DFT results

When ordered Cd0.5Mg0.5 (P-6m2, No. 187) is calculated with PW91, the N(E) within ~0.2 eV of E_F is 0.321 states/eV per atom.
We ran r2SCAN meta-GGA on ordered W0.5Mo0.5N (Pmc21, No. 26) (-1.5% isotropic strain within the (100) plane) and found that its d_max from Mo to its first coordination shell is 2.204 Å and its strain component in the direction normal to (100) is 1.028 %.
When LiFeAl10O17 (R3m, No. 160) is calculated with r2SCAN meta-GGA, the maximum spin magnetic moment on a single atom is 4.090 μB.
We ran vdW-DF on TiSi2C2Sn (P3m1, No. 156) (at 8 gigapascals) and found that its N(E) within ~0.2 eV of E_F is 0.402 states/eV per atom and its maximum spin magnetic moment on a single atom is 0.113 μB.
When FePt2Ni5 (P4/mmm, No. 123) (+1.5% isotropic strain within the (001) plane) is calculated with DFT-LDA, the calculated E_g is 0.00 eV.
We ran DFT (PBE) on ReRu (P-3m1) and found that its formation energy per atom is -0.03 eV atom⁻¹.
We ran DFT (PBEsol) on Ge2SSe (Pmn21) (at 1.5 GPa) and found that its calculated minimum direct band gap is 0.999 eV. Experimentally, Ge2SSe (alloy, Pnma) at ambient pressure has a smallest direct gap of 1.38 eV (polarised absorption and photoreflectance).
When Sr2AgInO4 (P4/mmm) (on the lattice of Ba2AgInO4) is calculated with DFT (PBE), the mean NN distance is 2.245 Å and the average Sr-site bond length (8 nearest neighbors) is 2.883 Å.
We ran PET-OMAD-S (machine-learned potential) on Nb3WMo3 (R3m, No. 160) and found that its formation energy per atom is 0.33 eV atom⁻¹.
We ran MACE-MPA-0 (machine-learned potential) on NaInS2 (R-3m) and found that its average volume per atom is 21.5 Å³ per atom. When it is measured, the volume is 20.76 Å³/atom (diffraction).
When rock-salt LiBr is calculated with DFT (PBEsol), the direction-averaged optical dielectric constant is 3.573, the mean long-wavelength refractive index is 1.890 and the refractive index difference n_e − n_o is 0.000. Experimentally, it has an electronic permittivity of 3.17 and a refractive index of 1.784 (at 589 nm, 298 K).
We ran DFT (PBEsol) on RbLi4La (P6/mmm, No. 191) (under uniaxial strain of -1% in the [0001] direction) and found that its length of lattice vector a is 5.231 Å, its lattice constant c is 8.768 Å, its density is 2.015 g/cm3, its mean NN distance is 3.270 Å, its distance from lanthanum to the closest atom in its first coordination shell is 3.393 Å and its d_max from La to its first coordination shell is 3.393 Å.